Computed values

crystal & symmetry & experiment & method & volume per atom [Å³/atom] \\
\hline
rhombohedral K4ZnAs2 & R-3m & volume 36.67 Å³/atom (293 K, diffraction) & r2SCAN+rVV10 & 35.7 \\